DFT results

Calculations on Hf<sub>4</sub>NbN<sub>4</sub> (space group I4/m) (pressure: 10 GPa) with GGA-PBEsol yield a volume per atom of 11.9 A^3/atom.
With r²SCAN, we obtain for ZrAuPb (space group Pnma) a density of 12.51 g/cm^3, an average distance from each atom to its closest neighbor of 2.880 Å, an a of 6.622 Å, a b of 4.750 Å, a lattice parameter c of 8.365 Å and an average Pb-site bond length (10 nearest neighbors) of 3.084 Å.
Calculations on Gd<sub>2</sub>CN<sub>2</sub>O<sub>2</sub> (space group P-3m1) with revPBE0 yield a largest single-site spin moment (m<sub>max</sub>) of 6.840 μB.
With GGA-PBEsol, we obtain for PbMgLa<sub>2</sub>O<sub>5</sub> (space group Immm) a harmonic mean of the directional hole effective masses of 0.905 m₀.
With optB88-vdW, we obtain for PbSn<sub>2</sub>ZnTe<sub>4</sub> (space group P4mm) (remark: doubtful: it includes the strain energy of another functional's geometry) a formation enthalpy of -0.27 eV atom⁻¹.
With r2SCAN0, we obtain for orpiment (As<sub>2</sub>S<sub>3</sub>) (+1% (010) biaxial strain) a theoretical lowest direct bandgap of 3.903 eV. In experiments on unstrained As2S3 (phase not stated), the smallest direct gap is 2.8 eV (single crystal, absorption).
Calculations on LaZnGa (space group Imm2) with r²SCAN yield an a of 4.626 Å, a b of 7.686 Å, a lattice parameter c of 7.595 Å, a density of 6.740 g/cm^3, an average distance from each atom to its closest neighbor of 2.787 Å and a minimum pair distance r<sub>min</sub> around Ga sites of 2.617 Å.
With HSE06, we obtain for Li<sub>2</sub>GeO<sub>3</sub> (space group Cmc2<sub>1</sub>) (fixed Li<sub>2</sub>SiO<sub>3</sub> cell) a theoretical band gap of 5.86 eV. In experiments on unstrained Li2GeO3 (Cmc21), the optical gap is 6.0 eV.
With GGA-PBEsol, we obtain for Sr<sub>2</sub>FeIr<sub>4</sub>Ge<sub>3</sub> (space group P-4m2) (ε_[110] = +1.5%, uniaxial) a magnetic moment of 0.31 Bohr magnetons per atom.
Calculations on Os<sub>2</sub>Fe<sub>4</sub>GaSn (space group Amm2) (-1.2% (010) biaxial strain) with rVV10 yield a magnetic moment of 1.12 Bohr magnetons per atom.
With rVV10, we obtain for C<sub>10</sub>H<sub>6</sub>O<sub>6</sub> (space group C2/c) (pressure: 6 GPa) (remark: doubtful) a harmonic mean of the directional hole effective masses of 1.541 m₀.
Calculations on AlGeTaO6 (space group No. 102) with r2SCAN0 yield a theoretical band gap of 4.90 eV.
Calculations on Rb<sub>2</sub>CdGeTe<sub>4</sub> (space group I-42m) with HSE06 yield a conduction-band effective mass of 0.38 m₀.
With MEAM (force field), we obtain for MnNi<sub>3</sub> (space group P6<sub>3</sub>/mmc) an elastic stiffness coefficient c<sub>44</sub> of 65.92 GPa, a Poisson's ratio (Hill) of 0.316, a v<sub>L</sub> (polycrystal) of 5.699 km s⁻¹, an aggregate shear-wave velocity V<sub>S</sub> of 2.955 km s⁻¹ and a Debye temperature from elastic wave velocities of 438.4 K.
With GLLB-SC, we obtain for CdAs2 (space group I4122) (+1.6% biaxial strain in the (100) plane) a conduction-band effective mass of 0.20 m₀. As measured, unstrained CdAs2 (I4122) has an electron mass of 0.2 m_e.
With PET-MAD-S 1.6 (machine-learned potential), we obtain for LaAgF4 (space group P4/mmm) a bulk modulus K of 72 GPa.
Calculations on AgZn<sub>2</sub>GaO<sub>4</sub> (space group I-42m) with LAK yield a theoretical band gap of 0.67 eV.
With GGA-PBEsol, we obtain for V2FePt9 (space group P4/mmm) a density of states within about 0.4 eV of the Fermi energy of 1.150 states/eV per atom, a spin polarization near the Fermi level of 11.07 %, a Hill-averaged shear modulus G<sub>H</sub> of 115.4 GPa, an E<sub>VRH</sub> of 302.8 GPa, an elastic stiffness coefficient c<sub>11</sub> of 383.7 GPa and an elastic stiffness coefficient c<sub>12</sub> of 214.4 GPa.
With PET-OMAD-S (machine-learned potential), we obtain for Cd4Sn3S7 (space group Imm2) a volume per atom of 21.3 A^3/atom.
With HSE06+D3, we obtain for Li<sub>2</sub>Bi<sub>2</sub>O<sub>2</sub>SSe (space group P4mm) a theoretical lowest direct bandgap of 2.382 eV.
With LDA+SOC, we obtain for Y2Se3 (space group P-3m1) a volume per atom of 25.0 A^3/atom.
With SevenNet-0 (machine-learned potential), we obtain for TaWIr6 (space group P-6m2) (+1% biaxial strain in the (0001) plane) a strain energy per atom of 3.738 meV atom⁻¹ and an average of the two in-plane principal stresses (tension taken as positive) of 3.908 GPa.
Calculations on TaPbSe<sub>2</sub> (space group P6<sub>3</sub>/mmc) with HSE06 yield a theoretical band gap of 0.00 eV. In the lab, TaPbSe2 (P-6m2) shows a band gap of 0 eV (a metal, no gap).
Calculations on In<sub>4</sub>AlN<sub>3</sub>Sb<sub>2</sub> (space group Imm2) with HSE06 yield a theoretical band gap of 0.00 eV.